First-principles data

compound & symmetry & system & functional & result & experiment \\
\hline
NaBeP & P4/nmm & gap: HSE06 & the Bethe-Salpeter equation (on r²SCAN's bands) & binding energy of the lowest singlet exciton by the Bethe-Salpeter equation 0.185 eV; separation of the lowest singlet from the first that isn't dark 78 meV; height of the lowest singlet exciton above the lowest triplet 20.4 meV & - \\
Na₆Ge₂O₇ & C2/c & - & r²SCAN & density 3.22 g/cm³; energy above competing phases 26 meV/atom; cohesive energy 4.15 eV/atom & - \\
MgAu₆Ga₂ & P6̄2m & - & PBE & volume 17.6 Å³ per atom & - \\
Na₂AsF₅ & P1̄ & - & r²SCAN & volume 14.8 Å³ per atom & - \\
Br & Cmce & - & r²SCAN+D3 & formation energy 0.00 eV per atom & - \\
Tl₂Hg₆Te₇ & P4̄2₁m & - & r²SCAN & volume 36.5 Å³ per atom & - \\
KAuSn & P6₃/mmc & - & PBE & net magnetic moment 0.00 μB per atom & - \\
CsRu2P2 & I4/mmm & - & r²SCAN+rVV10 & net magnetic moment 0.00 μB per atom & - \\
MgAlV₃N₅ & P3m1 & - & r²SCAN & net magnetic moment 0.05 μB per atom & - \\
ScRe₂O₆ & P2₁/c & - & a test of r²SCAN's magnetic order (no splitting calculated) & mean altermagnetic splitting in HSE06 0.000 eV & - \\
FeSiO3 & C2/c & - & r²SCAN+U & density 4.07 g/cm³ & FeSiO3 (ferrosilite, orthorhombic, Pbca): density 3.96 g/cm³ \\
Cs₃Ag(CN)₂ & P3̄m1 & - & r²SCAN & density 3.88 g/cm³; energy above competing phases 131 meV/atom; cohesive energy 3.95 eV/atom & - \\
PbO2 & P-3m1 & - & HSE06+D3 & theoretical band gap 1.63 eV & PbO2 (β, P42/mnm): optical gap 1.7 eV \\
tetragonal BiCoO₃ & - & - & HSE06 & theoretical band gap 3.02 eV & band gap 1.7 eV (tetragonal perovskite, powder, soft X-ray emission and absorption) \\
Nb6CoRh & Pm-3 & - & PBE & formation energy -0.17 eV per atom & - \\
RbFeO(SO4) & P21 & - & HSE06 & volume 17.9 Å³ per atom & - \\
Li₂LuYTe₄ & R3̄m & - & HSE06 & theoretical band gap 1.64 eV & - \\
BiPoF & R3m & - & HSE06 & theoretical least direct gap 1.35 eV & - \\
ThCu₂P₂ & P3̄m1 & - & PBE & density 7.69 g/cm³; energy above competing phases -63 meV/atom; cohesive energy 4.85 eV/atom & - \\
Ag₃BaTa₃O₁₀ & Fmm2 & - & PBE & formation energy -2.15 eV per atom & - \\
ZrRhBi & F4̄3m & - & r²SCAN & density 10.18 g/cm³; energy above competing phases -235 meV/atom; cohesive energy 5.31 eV/atom & - \\
TlScAlF₇ & Pm & NSP calculation & r²SCAN+rVV10 & volume 13.7 Å³ per atom & - \\
La2NiMnO6 & P21/c & double counting: following, kelvin: 600 & PBEsol+DMFT at 600 K, paramagnetic & gap of the paramagnet by DMFT 0.3 eV; largest instantaneous local moment along one axis by DMFT 3.15 μB & La2NiMnO6 (P21/c): band gap 1.4 eV \\
orthorhombic CsSnBr₃ & - & - & HSE06 & theoretical band gap 1.27 eV & - \\